DFT results

## Hg₂Mg₂S₃Se (space group R3m)
PBEsol results
elastic constant C33: 82.91 GPa
elastic constant C44: 13.28 GPa
Poisson's ratio (Hill average): 0.370
longitudinal speed of sound in a polycrystal: 3.813 km/s
transverse speed of sound in a polycrystal: 1.732 km/s
elastic Debye temperature: 199.5 K

## 2H-WS2 (space group P63/mmc)
HISS+SOC results
computed band gap: 1.64 eV
experimental value: band gap 1.32 eV (indirect, bulk)

## MgSiO₃ (space group R3c), under 3 GPa
rigid-ion Morse (force field) results
volume: 8.8 Å³/atom
experimental value: MgSiO3 (Pbca) at ambient pressure: volume 10.39 Å³/atom (diffraction)

## ZrRhAs (space group F-43m)
mBEEF results
remark: doubtful
mean electron effective mass: 2.67 m_e

## rubidium potassium sulfide RbKS₅ (space group Cm)
LC-ωPBE results
computed smallest direct gap: 7.767 eV

## sodium lutetium oxide NaLuO₂ (space group R3m), using the NaScO₂ cell parameters
r²SCAN results
computed smallest direct gap: 4.890 eV

## lanthanum copper antimonide LaCuSb (space group P6₃/mmc)
PBEsol results
resistivity times mean free path, ρλ (mean over directions): 15.51 10⁻¹⁶ Ω m²
resistivity times mean free path, ρλ (in the basal plane): 14.16 10⁻¹⁶ Ω m²
resistivity times mean free path, ρλ (along c): 19.13 10⁻¹⁶ Ω m²
Poisson's ratio (Hill average): 0.258
longitudinal speed of sound in a polycrystal: 4.402 km/s
transverse speed of sound in a polycrystal: 2.514 km/s

## tantalum phosphide TaP (space group I4₁md), uniaxial strain ∥ [001]: -3.6%, transverse dimensions constant
PET-MAD-S 1.6 (machine-learned potential) results
energy relative to the unstrained cell: 16.61 meV/atom
uniaxial stress, positive in tension: -10.10 GPa

## In₄Ca₂Si₃Ge (space group Cm)
PBEsol results
bulk modulus: 52 GPa

## magnesium lead zinc selenide MgPb₂Zn₂Se₅ (space group I4̄m2)
r²SCAN results
computed smallest direct gap: 1.326 eV

## 1T-PdSe2 (space group P-3m1)
rVV10 results
density of states within about 0.2 eV of the Fermi level: 0.440 states/eV per atom
mean Fermi velocity: 5.218 10⁵ m/s

## strontium copper oxide Sr₂Cu₃O₅ (space group Cmmm)
PBEsol results
formation energy: -1.54 eV/atom